Computed values

tetragonal HfO₂, at 15 GPa by GW (G0W0@PBE) => calculated Eg 6.1 eV; vs measured: HfO2 (phase not stated) at ambient pressure: band gap 6.0 eV
gamma′-Ni₃Al by EAM (force field) (remark: without LO-TO splitting) => ω_max(Γ) 333 cm-1
ordered GeS₀.₅Se₀.₅, 2D sheet by PBE (remark: doubtful) => conduction band minimum below the vacuum level 3.3 eV
orthorhombic Ba₂ScNbO₆ (Pmm2, #25) by HSE06 => calculated Eg 2.3 eV
cubic Mn₂Ta₂O₇ (Fd-3m, #227), +1.6% biaxial strain in the (001) plane, other dimensions held by PBE (remark: not the ground state) => mean nearest-neighbour (NN) spacing 2.061 angstrom, minimum first-shell coordination distance d_min of Mn 2.263 angstrom, longest Mn bond length in the first coordination shell 2.263 angstrom
orthorhombic TaNb₂Co₈Ni (Pmm2, #25) by PBEsol => calculated Eg 0.0 eV
monoclinic In₂Ga₂P₃As (Cm, #8) by PBEsol => calculated minimum direct energy gap 0.586 eV
rhombohedral VCr₃Si₄ (R3, #146) by PET-OMat-S (machine-learned potential) => C44 103.5 GPa
cubic LaCaAlTiO₆ (F-43m, #216) by SevenNet-0 (machine-learned potential) => vL (polycrystal) 7.866 km/s, S-wave velocity of the polycrystalline material 4.421 km/s, θD from the mean sound velocity 651.5 K
rhombohedral PbMgS₂ (R3m, #160) by PET-MAD-S 1.6 (machine-learned potential) => atomic volume 28 Å³ per atom
YAg (Cmcm) by PW91 => DOS within ~0.2 eV of EF 0.880 states/eV per atom, avg. Fermi velocity vF 3.315 10⁵ m/s
W2MoReTe8 (Pm), +1.6% uniaxial strain along [100] by r2SCAN => DOS within ~0.4 eV of EF 0.328 states/eV per atom
Pt6GeSi2 (P31m) by PET-MAD-S 1.6 (machine-learned potential) => atomic volume 15 Å³ per atom
orthorhombic AuAsF₄ (Cmmm, #65) by HSE06@PBE => calculated minimum direct energy gap 2.466 eV
GeO, 2D sheet by HSE06@PBE => conduction band minimum below the vacuum level 2.3 eV
orthorhombic GeSi₂O₆ (C222, #21), at 3 GPa by LDA => calculated minimum direct energy gap 5.424 eV
perovskite RbMnF₃ (Pm-3m, #221) by PBE => atomic volume 16 Å³ per atom
monoclinic Ru₂PtNiGe₄ (Pm, #6), +1.6% biaxial strain in the (001) plane by PBE => a-axis lattice constant 5.794 angstrom, lattice parameter b 3.311 angstrom, c-axis lattice parameter 6.412 angstrom, mass density 10.08 g/cc, mean nearest-neighbour (NN) spacing 2.461 angstrom, minimum first-shell coordination distance d_min of Ge 2.417 angstrom
trigonal In₂Ga₂As₃P (P3m1, #156) by PET-OMat-S (machine-learned potential) => atomic volume 26 Å³ per atom
monoclinic ZrSiO₄ (C2/m, #12) by r2SCAN => atomic volume 12 Å³ per atom; vs measured: ZrSiO4 (I41/amd): volume 10.95 Å³/atom (diffraction)
monoclinic VSnS₄ (C2/m, #12), +1.6% uniaxial strain along [001] by LDA => total magnetic moment per atom 0.0 μ_B/atom
tetragonal RhAl₂ (P4/mmm, #123) by PET-MAD-S 1.6 (machine-learned potential) => atomic volume 17 Å³ per atom
rhombohedral Ti₂VTa₂C₅ (R-3m, #166), +1.5% biaxial strain in the (0001) plane, other dimensions held by r2SCAN (remark: doubtful: the k-mesh, or the interpolation on it, may be too coarse) => DOS within ~0.2 eV of EF 0.347 states/eV per atom
Y2Sc4AlN7 (Imm2), +1% uniaxial strain along [100] by PBE => ΔE vs. the undeformed cell 1.235 meV/atom, σ_uniaxial (tensile > 0) 3.383 GPa